{"compound": "Ca4OS3", "space_group": "Pmn21", "system": "+1.2% shear strain between [100] and [010]", "method": "mBJ", "theoretical energy gap [eV]": 4.3}
{"compound": "TaNbTiN3", "space_group": "Amm2", "method": "HSEsol", "theoretical energy gap [eV]": 0.0}
{"compound": "Nb5As2P3", "space_group": "P-6m2", "method": "LDA", "theoretical energy gap [eV]": 0.0}
{"compound": "Si2GeSn", "space_group": "P3m1", "system": "at a pressure of 1 GPa", "method": "r2SCAN", "theoretical energy gap [eV]": 0.0}
{"compound": "MgCdZnS3", "space_group": "R3m", "system": "uniaxial [11-20] strain of +1%", "method": "HSE06", "theoretical energy gap [eV]": 2.9}
{"compound": "Cs3KH4", "space_group": "Cmmm", "method": "HSEsol", "theoretical energy gap [eV]": 2.8}
{"compound": "BaSrLi", "space_group": "I4mm", "method": "WC", "theoretical energy gap [eV]": 0.0}
{"compound": "Cd2AlBiO6", "space_group": "R3", "method": "PBE0+SOC", "theoretical energy gap [eV]": 2.8}
{"compound": "Co3ZnAl2", "space_group": "P4/mmm", "method": "HSE12", "theoretical energy gap [eV]": 0.0}
{"compound": "CdAt3", "space_group": "C2", "method": "DD-PBE0", "theoretical energy gap [eV]": 2.4}
{"compound": "HfPtAu2", "space_group": "P4/mmm", "method": "PBEsol", "theoretical energy gap [eV]": 0.0}
{"compound": "zinc cyanamide", "space_group": "I-42d", "system": "uniaxial [110] strain of -1%", "method": "BLYP", "theoretical energy gap [eV]": 3.6, "expt.": "unstrained ZnCN2 (I-42d): band gap 4.32 eV (indirect gap)"}
{"compound": "Cd2SeTe", "space_group": "P-4m2", "system": "uniaxial [001] strain of -2.25%", "method": "HSE06", "theoretical energy gap [eV]": 1.4}
{"compound": "HfZrO4", "space_group": "Cmmm", "system": "at 9 GPa", "method": "HSE06", "theoretical energy gap [eV]": 5.3}
{"compound": "platinum diselenide", "space_group": "R-3m", "system": "at a pressure of 2 GPa", "method": "LDA", "theoretical energy gap [eV]": 0.0, "expt.": "PtSe2 (1T, P-3m1): band gap 0.62 eV (film, bilayer, scanning tunneling spectroscopy)"}
{"compound": "potassium orthovanadate", "space_group": "Imm2", "method": "HISS", "theoretical energy gap [eV]": 5.4}
{"compound": "FeGa2Se4", "space_group": "P-42m", "method": "HSE06", "remark": "not the ground state", "theoretical energy gap [eV]": 1.6}
{"compound": "SrCaAg2Zn2Si4", "space_group": "C222", "method": "mBEEF", "theoretical energy gap [eV]": 0.0}
{"compound": "fluorite calcium fluoride", "system": "+1.12% [110]/[001] shear strain", "method": "HSE06", "theoretical energy gap [eV]": 9.3, "expt.": "unstrained CaF2 (fluorite, Fm-3m): band gap 12.0 eV"}
{"compound": "LaIr2B2N", "space_group": "I4/mmm", "method": "PBEsol", "theoretical energy gap [eV]": 0.0}
{"compound": "Ti2HfNbRu4", "space_group": "P4/mmm", "method": "HSEsol+SOC", "theoretical energy gap [eV]": 0.0}
{"compound": "tetragonal SiS2", "space_group": "I-42d", "system": "+0.8% biaxial strain in the (110) plane", "method": "M06", "theoretical energy gap [eV]": 5.0}
{"compound": "Y2Sc2AlN5", "space_group": "R3m", "system": "+2% [1-100] uniaxial strain, lateral dimensions fixed", "method": "HSE06", "theoretical energy gap [eV]": 1.1}
{"compound": "ScIn3", "space_group": "Fm-3m", "method": "r2SCAN", "theoretical energy gap [eV]": 0.0}